{"formula": "monoclinic HfO2", "sg": "P21/c", "xc": "DFT (PBE)", "remark": "doubtful", "reciprocal of the direction-averaged inverse hole effective mass [m_e]": 2.422}
{"formula": "AlNbRu2", "sg": "P4/mmm", "xc": "DFT (r2SCAN)", "enthalpy of formation [eV per atom]": -0.63}
{"formula": "monoclinic SnSi3O8", "sg": "C2, #5", "xc": "DFT (PBE)", "remark": "without LO-TO splitting", "highest-frequency Γ mode without LO–TO splitting [1/cm]": 1155}
{"formula": "Zn2NBr", "case": "isolated sheet", "xc": "DFT (PBE)", "remark": "without LO-TO splitting", "highest-frequency Γ mode without LO–TO splitting [1/cm]": 586}
{"formula": "hexagonal Tb3Eu2In3", "sg": "P63/mcm, #193", "xc": "PBE+U", "volume per atom [Å³ per atom]": 31.1}
{"formula": "tetragonal Be5S4Se", "sg": "I-4m2, #119", "xc": "DFT (PBEsol)", "volume per atom [Å³ per atom]": 14.7}
{"formula": "rhombohedral Hf8C5", "sg": "R-3m, #166", "case": "-2% biaxial strain in the (0001) plane", "xc": "DFT (PBEsol)", "volume per atom [Å³ per atom]": 14.6}
{"formula": "wurtzite ZnSe", "sg": "P63mc", "xc": "DFT (PBEsol)", "unit cell dimension a [Å]": 3.974, "cell parameter along the c axis [Å]": 6.530, "ρ [g/cc]": 5.369, "nearest-neighbor distance averaged over all atoms [Å]": 2.437, "experimental value": "a = 4.003, c = 6.54 Å (single crystal), density = 5.26 g/cm³ (wurtzite, 300 K)"}
{"formula": "rhombohedral InGa2AlS6", "sg": "R3, #146", "xc": "SevenNet-l3i5 (machine-learned potential)", "elastic constant C44 [GPa]": 14.02, "polycrystalline Poisson's ratio ν (Hill average)": 0.387, "polycrystalline longitudinal sound velocity [km s⁻¹]": 5.204, "transverse elastic wave velocity in the polycrystal [km s⁻¹]": 2.238, "Debye temperature from elastic constants [K]": 279.9}
{"formula": "trigonal Hg6S5Te", "sg": "P3m1, #156", "xc": "PET-OMat-S (machine-learned potential)", "enthalpy of formation [eV per atom]": -0.11}
{"formula": "hexagonal Mn6InSn", "sg": "P-6m2, #187", "xc": "PET-OMat-S (machine-learned potential)", "remark": "not the ground state", "wavenumber of the lowest-lying optical phonon at the Brillouin zone centre (negative if imaginary) [1/cm]": 98.91}
{"formula": "rhombohedral NaSr3BiO6", "sg": "R-3c, #167", "case": "+2.4% uniaxial strain along [1-100]", "xc": "DFT (PBEsol)", "calculated minimum vertical band gap [eV]": 1.877}
{"formula": "rhombohedral TiBiFe2O6", "sg": "R3, #146", "xc": "DFT (PBEsol)", "net spin moment [μB/atom]": 0.01}
{"formula": "K2AuAs", "sg": "Cmcm", "case": "+2% biaxial strain in the (001) plane", "xc": "DFT (PBEsol)", "remark": "doubtful", "average high-frequency dielectric constant": 7.904, "orientationally averaged refractive index in the long-wavelength limit": 2.811}
{"formula": "trigonal Ga4Al2P3As3", "sg": "P3m1, #156", "case": "+1% uniaxial strain along [11-20], other dimensions held", "xc": "DFT-LDA", "reciprocal of the direction-averaged inverse hole effective mass [m_e]": 0.205}
{"formula": "orthorhombic ditungsten carbide", "sg": "Pbcn, #60", "xc": "DFT (PBEsol)", "volume per atom [Å³ per atom]": 12.3}